Volume: theory against experiment

Al(NO3)3·6H2O (C2/c). In the lab it is 9.63 Å³/atom (diffraction). Calculations give 8.95 Å³/atom with r²SCAN+rVV10 and 9.91 Å³/atom with HSE.

paramontroseite VO2 (Pnma). Experiment gives 11.21 Å³/atom (diffraction). Calculations give 10.9 Å³/atom with GGA-PBE, 10.55 Å³/atom with r²SCAN and 10.67 Å³/atom with HSE.

C12H28NiP2Se4 (P21/c). Measurements give 10.85 Å³/atom (100 K, diffraction). Calculations give 10.48 Å³/atom with r²SCAN+rVV10 and 10.55 Å³/atom with rVV10.

As2S3O12 (P21/c). Measurements give 14.04 Å³/atom (diffraction). Calculations give 13.8 Å³/atom with HSE06+D3 and 13.62 Å³/atom with r²SCAN+rVV10.

Li13Sn5 (P-3m1). Experiment gives 18.20 Å³/atom (diffraction). Calculations give 16.91 Å³/atom with DFT-LDA, 18.08 Å³/atom with GGA-PBE and 17.99 Å³/atom with r²SCAN.

stibnite Sb2S3 (Pnma). Experiment gives 24.30 Å³/atom (diffraction) and 24.16 Å³/atom (diffraction). Calculations give 26.14 Å³/atom with HSE, 22.77 Å³/atom with DFT-LDA and 23.62 Å³/atom with GGA-PBEsol.

fcc Ir (Fm-3m). Measurements give 14.15 Å³/atom (diffraction). Calculations give 14.5 Å³/atom with GGA-PBE, 14.07 Å³/atom with GGA-PBEsol and 13.84 Å³/atom with DFT-LDA.

Pr2(C2O4)3·6H2O (P21/c). Experiment gives 10.83 Å³/atom (298 K, diffraction). Calculations give 10.38 Å³/atom with r²SCAN+rVV10.